Task: estimate the DFT (r2SCAN) result for AlCu3Er3Si2(001) surface [Cmc2_1, no. 36].
Answer: E_surf 1.7 J/m2

Task: estimate the DFT (r2SCAN) result for Ge3Te5 [P-3m1, no. 164].
Answer: calculated VBM–CBM gap 0.0 eV

Q: What does DFT (r2SCAN) give for L12 SnPd3 [Pm-3m, no. 221]?
A: The formation energy per atom is -0.5 eV/atom.

Task: estimate the DFT (PBEsol) result for Ir5FeLa4 [C2/m, no. 12].
Answer: formation energy per atom -0.5 eV/atom

Task: estimate the r2SCAN+rVV10 result for AgYTe2 [P-42_1m, no. 113].
Answer: ρ 6.40 g/cm^3, energy above the lowest-energy combination of other phases 2 meV atom⁻¹ and E_coh 4.21 eV/atom
In experiments on AgYTe2 (P-421m), the density is 6.45 g/cm³ (tetragonal, AgGdTe2 type, X-ray).

Task: estimate the DFT (r2SCAN) result for D019 Fe3Ge(21-30) surface.
Answer: E_surf 1.7 J/m2

Task: estimate the DFT (r2SCAN) result for interstitial H in La6Pt4Sn3 [I4/mcm].
Answer: binding energy of a single interstitial H atom 0.84 eV, partial atomic volume of a single added H atom -7.1 Å3 and Δμ_tot of the cell upon incorporation of a single H atom 0.00 Bohr magnetons

Task: estimate the hybrid DFT (HSE06) result for Co2O3 [R-3c, no. 167].
Answer: frequency of the most intense IR-active phonon with the HSE06 hybrid functional 616 1/cm, HSE06 IIR of the most intense line 1037 km/mol per formula unit, ΣI_IR/V (all modes, HSE06) 59.59 km/mol per Å³, fraction of the total IR intensity in the strongest line (HSE06) 42 % and HSE06 maximum zone-center phonon frequency without the non-analytical term correction 738 1/cm

Q: What does r2SCAN+rVV10 give for Ba7S3F8 [R-3m, no. 166] (remark: or more)?
A: The hole effective mass in the heaviest direction is 50 mₑ.

Task: estimate the DFT (r2SCAN) result for Cs3Ge13Si4(110) surface [Fd-3m, no. 227].
Answer: E_surf 0.4 J/m2

Q: What does DFT (r2SCAN) give for Ti5N6 [P-4m2]?
A: The bulk modulus B0 is 130 GPa.

Task: estimate the DFT (r2SCAN) result for MgBa2Te3(101) surface [Pnma, no. 62].
Answer: E_surf 0.4 J/m2

Q: What does r2SCAN+U give for TiHf2O6 [P2_1/c, no. 14]?
A: The volume per atom is 11 Å³ per atom.

Task: estimate the r2SCAN+U result for NiBi2O4 [P4/ncc, no. 130].
Answer: G 35 GPa and E 90 GPa

Q: What does hybrid DFT (HSE06) give for IrSnBr5 [P2_1, no. 4]?
A: The calculated minimum direct band gap is 2.96 eV.

Task: estimate the hybrid DFT (HSE06) result for CdCl2 [P4_2/mnm, no. 136].
Answer: calculated VBM–CBM gap 4.0 eV
In the lab, CdCl2 (R-3m) shows a band gap of 6.4 eV (single crystal, near-normal-incidence reflectance).

Task: estimate the DFT (r2SCAN) result for Cu6Se3S [Cmm2, no. 35].
Answer: volume per atom 17 Å³ per atom

Q: What does r2SCANh give for Cu2SrGeSe4 [I-42m, no. 121]?
A: The calculated VBM–CBM gap is 1.2 eV.

Task: estimate the DFT (r2SCAN) result for Mo4SiB2 [Cmmm, no. 65].
Answer: G 112 GPa and E 298 GPa

Q: What does DFT (r2SCAN) give for V4Mg5O9 [P-31m, no. 162]?
A: The ρ is 4.53 g/cm^3, the energy above the lowest-energy combination of other phases is 26 meV atom⁻¹ and the E_coh is 5.56 eV/atom.

Q: What does DFT (PBEsol) give for Sc2Nb2AlC2Cl [P63/mmc]?
A: The ρ is 5.18 g/cm^3, the energy above the lowest-energy combination of other phases is 20 meV atom⁻¹ and the electronic DOS g(EF) is 0.22 per eV per atom.

Task: estimate the DFT (r2SCAN) result for NiTh2S4 [P21].
Answer: G 38 GPa and E 98 GPa

Task: estimate the DFT (r2SCAN) result for Pt2NiTh3(010) surface [Cmcm, no. 63] (non-spin-polarized).
Answer: workfunction 2.8 eV

Task: estimate the GW (G0W0 from r2SCAN) result for In7As5Te3 [R3m, no. 160] (start: r²SCAN).
Answer: calculated VBM–CBM gap 0.8 eV

Task: estimate the hybrid DFT (HSE06) result for Sr2GeAs2TeO12 [C2/m].
Answer: formation energy per atom -1.8 eV/atom

Q: What does DFT (r2SCAN) give for Al3Be2Cu5Y2 [P2/m, no. 10]?
A: The mean formation energy of a set of vacancies is 1.72 eV.

Q: What does r2SCAN+rVV10 give for D019 Ir3W?
A: The ρ is 22.04 g/cm^3, the energy above the lowest-energy combination of other phases is -67 meV atom⁻¹, the E_coh is 8.17 eV/atom and the electronic DOS g(EF) is 0.49 per eV per atom.

Task: estimate the DFT (r2SCAN) result for Ce2Sr2O5 [Cmcm, no. 63].
Answer: ρ 5.82 g/cm^3, energy above the lowest-energy combination of other phases 36 meV atom⁻¹ and E_coh 6.18 eV/atom

Q: What does DFT (r2SCAN) give for Zn2Pd6Si [P-62m, no. 189]?
A: The magnetization M is 0.0 μB per atom.

Task: estimate the r2SCAN+rVV10 result for KSbTe2 [Fd-3m, no. 227].
Answer: G 18 GPa and E 46 GPa

Q: What does DFT (r2SCAN) give for Ir8Na9O24(001) surface [P-1, no. 2] (slab: large)?
A: The adsorption energy E_ads of O at the r2SCAN level is 3.13 eV, the ΔE_OOH* (r2SCAN) is 4.18 eV and the E_ads(O) − E_ads(OOH) (r²SCAN) is -1.05 eV.

Task: estimate the r2SCAN+U result for FeMnNaO4 [P-1, no. 2].
Answer: calculated VBM–CBM gap 1.8 eV